When Sn3Pb2Si3 (space group Amm2) is calculated with DFT-r2SCAN, the ρ is 5.837 g/cm3, the mean nearest-neighbour (NN) spacing is 2.597 Å, the unit-cell parameter a is 4.395 Å, the b-axis length is 8.761 Å, the c is 12.63 Å and the average distance from Sn to its 4 nearest neighbors is 2.755 Å. We ran DFT-r2SCAN on VSn (space group I4/mmm, no. 139) and found that its ρ is 7.410 g/cm3, its mean nearest-neighbour (NN) spacing is 2.686 Å, its unit-cell parameter a is 3.194 Å, its c is 14.91 Å and its min. NN distance for Sn is 2.837 Å. When SnTe (space group P6₃mc, no. 186) is calculated with r2SCAN+rVV10, the ρ is 6.057 g/cm3, the mean nearest-neighbour (NN) spacing is 2.933 Å, the unit-cell parameter a is 4.283 Å, the c is 17.00 Å and the avg. NN distance at the Te site (3 neighbors) is 2.933 Å. Experimentally, SnTe (cubic, Fm-3m) has a density of 6.45 g/cm³. When Mo₄GaC₂As (space group P-6m2, no. 187) is calculated with DFT-r2SCAN, the ρ is 8.584 g/cm3, the mean nearest-neighbour (NN) spacing is 2.270 Å, the unit-cell parameter a is 3.138 Å, the c is 12.54 Å and the avg. NN distance at the Mo site (3 neighbors) is 2.125 Å. When ordered LaP₀.₅Sb₀.₅ (space group P4/mmm, no. 123) is calculated with DFT-r2SCAN, the ρ is 5.623 g/cm3, the mean nearest-neighbour (NN) spacing is 3.166 Å, the unit-cell parameter a is 4.478 Å, the c is 6.341 Å and the avg. NN distance at the P site (6 neighbors) is 3.168 Å. When Cd₂Zr₃O₈ (space group C2/m, no. 12) is calculated with DFT-r2SCAN, the ρ is 5.641 g/cm3, the mean nearest-neighbour (NN) spacing is 2.100 Å, the unit-cell parameter a is 10.63 Å, the b-axis length is 6.446 Å, the c is 5.535 Å and the β angle of the conventional unit cell is 103.5 degrees. We ran DFT-r2SCAN on Hf₂InC (space group R3m, no. 160) and found that its ρ is 11.41 g/cm3, its mean nearest-neighbour (NN) spacing is 2.481 Å, its unit-cell parameter a is 3.305 Å, its c is 22.34 Å and its avg. NN distance at the In site (13 neighbors) is 3.266 Å. Measurements on Hf2InC (P63/mmc) find a density of 11.57 g/cm³ (theoretical density from lattice parameters). When cubic GaSb (-1% isotropic strain within the (001) plane) is calculated with DFT-r2SCAN, the ρ is 5.582 g/cm3, the mean nearest-neighbour (NN) spacing is 2.645 Å, the shortest center-to-vertex distance in the Ga coordination polyhedron is 2.645 Å, the longest Ga bond length in the first coordination shell is 2.645 Å and the (001) out-of-plane strain is 0.847 %. In experiments on unstrained GaSb (sphalerite, F-43m), the density is 5.619 g/cm³. When Nb2Ni (space group I4/mcm) is calculated with DFT-r2SCAN, the ρ is 8.689 g/cm3, the mean nearest-neighbour (NN) spacing is 2.565 Å, the unit-cell parameter a is 6.205 Å, the c is 4.855 Å and the avg. NN distance at the Ni site (10 neighbors) is 2.592 Å. We ran DFT-r2SCAN on In₃Ga₄NAs₆ (space group Cm, no. 8) and found that its ρ is 5.602 g/cm3, its mean nearest-neighbour (NN) spacing is 2.358 Å, its unit-cell parameter a is 17.41 Å, its b-axis length is 4.028 Å, its c is 9.902 Å and its β angle of the conventional unit cell is 111.9 degrees. When ordered K₂NaP₀.₅As₀.₅ (space group P-6m2, no. 187) is calculated with DFT-HSE06, the ρ is 2.027 g/cm3, the mean nearest-neighbour (NN) spacing is 3.240 Å, the unit-cell parameter a is 5.278 Å, the c is 10.47 Å and the avg. NN distance at the As site (3 neighbors) is 3.047 Å. When NbV₂Si (space group Ama2, no. 40) is calculated with DFT-PBEsol, the ρ is 6.684 g/cm3, the mean nearest-neighbour (NN) spacing is 2.433 Å, the unit-cell parameter a is 4.836 Å, the b-axis length is 6.776 Å, the c is 6.760 Å and the avg. NN distance at the V site (14 neighbors) is 2.786 Å. We ran DFT-r2SCAN on SrHf₂Pt₂ (space group I4/mmm, no. 139) and found that its ρ is 11.86 g/cm3, its mean nearest-neighbour (NN) spacing is 2.859 Å, its unit-cell parameter a is 4.627 Å, its c is 10.92 Å and its avg. NN distance at the Hf site (4 neighbors) is 2.687 Å. When KZn₂AlS₄ (space group I-42m, no. 121) is calculated with DFT-r2SCAN, the ρ is 3.055 g/cm3, the mean nearest-neighbour (NN) spacing is 2.370 Å, the unit-cell parameter a is 6.166 Å, the c is 9.297 Å and the avg. NN distance at the K site (4 neighbors) is 2.919 Å. We ran DFT-r2SCAN on Ba₂GeS₂Se₂ (space group P2₁/m, no. 11) and found that its ρ is 4.543 g/cm3, its mean nearest-neighbour (NN) spacing is 2.537 Å, its unit-cell parameter a is 7.037 Å, its b-axis length is 6.907 Å, its c is 9.037 Å and its β angle of the conventional unit cell is 108.6 degrees. When Hg2As3Br (space group C2/c) is calculated with DFT-r2SCAN, the ρ is 7.481 g/cm3, the mean nearest-neighbour (NN) spacing is 2.600 Å, the unit-cell parameter a is 8.188 Å, the b-axis length is 9.368 Å, the c is 8.262 Å and the β angle of the conventional unit cell is 98.58 degrees. Experiment gives Hg2As3Br (C2/c) a = 8.091, b = 9.3, c = 8.108 Å (on the paper's own axes).